Computed values

r2SCAN gives double perovskite Ba2CoWO6 a saturation magnetization of 0.00 T and a FM stabilisation energy against the most favourable competing order of -12 meV per magnetic atom. Measurements on Ba2CoWO6 (Fm-3m) find a saturation moment per atom of 0.21 μB (in a saturating field, 1.6 K, pulsed-field magnetization). r²SCAN+U predicts that Cs2KMoF6 (space group Fm-3m, No. 225) (remark: the magnetic order is undecided) has a saturation magnetization of 0.18 T and a FM stabilisation energy against the most favourable competing order of 0.0 meV per magnetic atom. r2SCAN predicts that Fe2TiO5 (space group C2/c) has a saturation magnetization of 0.00 T and a FM stabilisation energy against the most favourable competing order of -237 meV per magnetic atom. r²SCAN+U gives Sr2MnZrO6 (space group Fm-3m, No. 225) a saturation magnetization of 0.00 T. r2SCAN gives CeMgSn (space group Pnma, No. 62) a saturation magnetization of 0.27 T and a modulus of the electron spin polarization P(EF) of 17 %. r2SCAN predicts that Co2Si (space group Pnma) has a saturation magnetization of 0.57 T, a modulus of the electron spin polarization P(EF) of 29 % and a FM stabilisation energy against the most favourable competing order of 16 meV per magnetic atom. r2SCAN gives MnPdAs (space group P-62m, No. 189) (remark: the magnetic order is undecided) a saturation magnetization of 0.98 T, a modulus of the electron spin polarization P(EF) of 75 % and a FM stabilisation energy against the most favourable competing order of 4 meV per magnetic atom. r2SCAN gives VO2(B) a saturation magnetization of 0.34 T, a modulus of the electron spin polarization P(EF) of 100 % and a FM stabilisation energy against the most favourable competing order of 10 meV per magnetic atom. r2SCAN predicts that GdPd3 (space group Pm-3m, No. 221) (remark: the magnetic order is undecided) has a saturation magnetization of 0.00 T, a modulus of the electron spin polarization P(EF) of 0.00 % and a FM stabilisation energy against the most favourable competing order of -1 meV per magnetic atom. When GdPd3 (Pm-3m) is measured, the saturation moment per atom is 1.75 μB (cubic AuCu3 type, 1.8 K, isothermal magnetisation). r2SCAN gives Ba2Fe2OS2F2 (space group I4/mmm) a saturation magnetization of 0.00 T and a FM stabilisation energy against the most favourable competing order of -55 meV per magnetic atom. r²SCAN+U gives MgMnF6 (space group R-3, No. 148) (remark: the magnetic order is undecided) a saturation magnetization of 0.37 T and a FM stabilisation energy against the most favourable competing order of 0.0 meV per magnetic atom. r2SCAN predicts that double perovskite Ca2FeOsO6 (space group P21/c, No. 14) has a saturation magnetization of 0.21 T.